First-principles data

Be2Si (space group Fm-3m), no spin / r²SCAN+rVV10 / calculated bandgap: 0.00 eV
SrOsSi (space group #129) / r²SCAN+rVV10 / density: 7.32 g cm⁻³ / signed distance to the hull of all other phases (positive above): 28 meV/atom / cohesive energy (E_coh): 5.56 eV per atom / total DOS at the Fermi energy: 0.35 per eV per atom
low cristobalite (silica) / r²SCAN+rVV10 / shear elastic modulus: 42 GPa / E-modulus: 71 GPa; vs measured: shear modulus = 39.1 GPa (Hill average of Brillouin-scattering elastic constants), Young's modulus = 65.17 GPa (α-cristobalite, 298 K, isotropic aggregate average from single-crystal elastic constants)
VBO4 (space group #14) / r2SCAN meta-GGA / mean specific surface energy of the Wulff polyhedron: 0.35 J/m2 / percentage of total facet area from the dominant form in the equilibrium morphology: 24 % / Wulff shape flatness: 1.05 / elongation of the equilibrium crystal shape: 1.09 / sphericity of the equilibrium crystal shape: 0.89 / E_form (5 nm NP): -2.452 eV per atom
V2W3O12 (space group #35) / r2SCAN meta-GGA (remark: the magnetic order is undecided) / net magnetization: 0.00 Bohr magnetons per atom
Ba3Ir2O9 (space group #194) / HSE06 hybrid DFT / calculated minimum direct band gap: 2.04 eV
Lu8Sc7In4HfN20(01-15) slab (space group #160) / r2SCAN meta-GGA / surface energy per unit area: 1.22 J/m2
AgAlSeS (space group #33), Mg(Al) / the study of a defect (r²SCAN+rVV10, against HSE06's band edges) / ΔE_f of the defect at midgap under optimal growth conditions for its formation: 0.42 eV
LaSc(BO3)2 (space group P-1) / r2SCAN meta-GGA / atomic volume: 11.6 A^3/atom
NiPd5(106) slab (space group #123) / r2SCAN meta-GGA / E_vac − E_F: 5.02 eV
ThPtPb (space group #216) / r²SCAN+rVV10 / E_f: -1.00 eV per atom
LaSiC6(001) slab (space group #2) / r²SCAN+D4 / E_vac − E_F: 3.47 eV
Sr3Ti14N21 (space group #143) / r2SCAN meta-GGA / shear elastic modulus: 66 GPa / E-modulus: 174 GPa
zinc-blende SnGe / r2SCAN meta-GGA / shear elastic modulus: 36 GPa / E-modulus: 88 GPa
ZnNiP2S6 (space group P21) / r²SCAN+rVV10 / net magnetization: 0.00 Bohr magnetons per atom
Zn8FeGa3O9N3 (space group #1) / r2SCAN meta-GGA / net magnetization: 0.00 Bohr magnetons per atom